Nb4Ta5 (No. 69) / DFT-LDA (remark: doubtful: it includes the strain energy of another functional's geometry) / ΔH_f 0.02 eV per atom
CePt2Zn3 (No. 191) / PBEsol+SOC / magnetization M 0.05 μB per atom
AsBiLa2 (No. 123), using the Y2AsBi cell parameters / r²SCAN / C33 272.7 GPa / C44 20.46 GPa / VRH Poisson's ratio 0.318 / longitudinal sound velocity v_l (polycrystalline) 4.558 km/s / isotropic aggregate V_S 2.353 km/s / Debye temperature from elastic constants 257.6 K
FeMn2Pd2Pt (No. 99), uniaxially strained by +1.5% along [110] / PBEsol+DMFT (remark: not the ground state) / maximum dynamically screened moment of a d shell in the paramagnetic state 4.039 μB / max. instantaneous d moment 4.119 μB
Co2Sn4Zn (No. 166) / HSE / theoretical electronic band gap 0.00 eV
AlB4Ti (No. 191), +3% (11-20) biaxial strain / DFT-LDA / near-Fermi-level density of states (DOS, window half-width ≈ 0.4 eV) 0.219 states/eV per atom
SeSn2Te, two-dimensional crystal, isotropic in-plane strain of -1% / evGW0@r²SCAN / theoretical electronic band gap 1.46 eV
Zn3Sb2 (C2/m) / GGA-PBEsol / volume 24.4 Å³/atom
BaCuOS (No. 47), uniaxially strained by -0.75% along [001] / AM05 / near-Fermi-level density of states (DOS, window half-width ≈ 0.2 eV) 0.423 states/eV per atom / Fermi velocity averaged over the Fermi surface 4.297 10⁵ m/s
NbRuFeIn (F-43m) / HSE12s (remark: without LO-TO splitting) / highest phonon wavenumber at q = 0 (without LO–TO splitting) 255 1/cm
GeHf2O8Si (No. 51) / GGA-PBEsol / effective mass of electrons 0.42 m0
AsGaIn4Sb4 (No. 119) / MACE-MPA-0 (machine-learned potential) / ΔH_f -0.14 eV per atom
rhombohedral graphite (carbon) (No. 166), uniaxially strained by +0.5% along [11-20] / r²SCAN+rVV10 / c-axis lattice parameter 10.03 Å / mass per unit volume 2.272 g/cm^3 / average nearest-neighbor distance ⟨d_NN⟩ 1.419 Å / shortest C nearest-neighbour distance 1.419 Å / maximum first-shell bond length around carbon 1.423 Å / average strain perpendicular to the loading direction -0.018 %; vs experimental value: unstrained C (graphite, rhombohedral (β), R-3m): a = 2.46, c = 10.1 Å; unstrained C (phase not stated): density 3.52 g/cm³ (single crystal, 298 K, listed as crystal)
Bi4S7Sn (No. 8), -4.5% uniaxial deformation along [100], cell otherwise fixed / HSE / average nearest-neighbor distance ⟨d_NN⟩ 2.725 Å / shortest S nearest-neighbour distance 2.623 Å / maximum first-shell bond length around sulfur 3.076 Å
Fe5Mn2Ti (No. 139), +1.5% (001) biaxial strain / GGA-PBEsol (remark: doubtful: it relaxed to a cell whose proportions differ from the given one's by over 8%) / magnetization M 0.58 μB per atom
Ag2BiLaS4 (No. 10) / MACE-MPA-0 (machine-learned potential) (remark: without LO-TO splitting) / highest phonon wavenumber at q = 0 (without LO–TO splitting) 263 1/cm
AsGa4P2Sb (No. 156), +3% (0001) biaxial strain / GFN1-xTB (tight binding) / volume 25.5 Å³/atom
AsBi3Ga3In (No. 38) / r²SCAN / volume 31.1 Å³/atom
stannite-type Cu2GeTe4Zn / r²SCAN / volume 27.2 Å³/atom
Sc2Hf6AsP3 (Amm2) / GGA-PBEsol / near-Fermi-level density of states (DOS, window half-width ≈ 0.4 eV) 0.615 states/eV per atom
Co7Ni (P-6m2) / GGA-PBEsol / magnetization M 1.46 μB per atom
Ba2BiCu4Sn3 (No. 115) / r²SCAN / volume 24.1 Å³/atom
Te (tellurium) (No. 76) / HSE06+D3(BJ) / theoretical minimum vertical band gap 0.836 eV; vs experimental value: Te (P3121): band gap 0.34 eV (at 10 K, by optical absorption, on a single crystal)
C4H12F4O2Se2Pb2 (No. 2), external pressure of 4.5 GPa / DD-RSH-CAM / theoretical minimum vertical band gap 6.753 eV
Sn3CuNi2 (R-3c) / WC (remark: doubtful: it includes the strain energy of another functional's geometry) / ΔH_f -0.23 eV per atom
Co2Ni5Sn (No. 139), external pressure of 10 GPa / HSE (remark: doubtful) / volume 11.4 Å³/atom
Au2NiSn (R3m), +3.6% shear strain between [1-100] and [0001] / MS0 / near-Fermi-level density of states (DOS, window half-width ≈ 0.2 eV) 0.554 states/eV per atom / Fermi velocity averaged over the Fermi surface 6.200 10⁵ m/s
Al4MgRh5 (No. 123) / BEEF-vdW / theoretical electronic band gap 0.00 eV
C20H20AsF6O4S12 (No. 2), external pressure of 2 GPa / rVV10 / near-Fermi-level density of states (DOS, window half-width ≈ 0.4 eV) 0.067 states/eV per atom
Co4NiPd (No. 156) / OFR2 / magnetization M 1.29 μB per atom
GaGe2Ir3 (No. 191) / HSE / theoretical electronic band gap 0.00 eV
BrCl3Cs2I2Sn (No. 39) / r²SCAN / effective mass of electrons 0.44 m0